Simulation summary

We ran revTPSS on MgScZr (P3m1) and found that its V/N is 23.2 Å^3/atom.
We ran r2SCAN meta-GGA on AgCuGa2Se2Te2 (C2) and found that its V/N is 26.1 Å^3/atom.
Measurements on FeSi2 (P4/mmm) find a volume of 12.88 Å³/atom (diffraction). When tetragonal FeSi2 is calculated with rev-vdW-DF2, the V/N is 12.5 Å^3/atom.
We ran AM05 on CaMg2NAs (P4/mmm) and found that its V/N is 17.2 Å^3/atom.
We ran PET-OMat-S (machine-learned potential) on Mg4La2ZnHg3 (Amm2) and found that its V/N is 25.1 Å^3/atom.
We ran DFT (PBEsol) on Nb3RuN4 (P-3m1) and found that its V/N is 10.4 Å^3/atom.
When IrSi (Pnma) is measured, the volume is 13.99 Å³/atom (diffraction). We ran DFT (PBEsol) on MnP-type IrSi (Pnma) and found that its V/N is 14.0 Å^3/atom.
We ran DFT (PBEsol) on TaNbGe (Fmmm) and found that its V/N is 16.6 Å^3/atom.
When CdZn3Se3Te (P3m1) (uniaxial strain ε = +0.75% along [11-20]) is calculated with WC, the V/N is 25.0 Å^3/atom.
We ran PET-OMAD-S (machine-learned potential) on In5P2As2Sb (Cm) (uniaxial strain ε = +0.8% along [100]) and found that its V/N is 28.3 Å^3/atom.
We ran DFT (PBEsol) on Sc2Fe3Ir (R-3m) and found that its V/N is 14.2 Å^3/atom.
We ran HSE06 hybrid DFT on RhPt2Sn (P4/mmm) (uniaxial strain ε = +1.2% along [110]) and found that its V/N is 15.7 Å^3/atom.